First-principles data

MACE-MPA-0 (machine-learned potential) run on brookite TiO2 (Pbca) finished: volume = 11.1 Å³/atom; vs measured: volume = 10.72 Å³/atom (diffraction)
PBE run on ε-W2C, +3% biaxial strain in the (0001) plane, other dimensions held finished: DOS near EF (about ±0.2 eV) = 0.639 states/eV per atom, ΔE vs. the undeformed cell = 47.61 meV per atom, average in-plane stress (tensile positive) = 19.08 GPa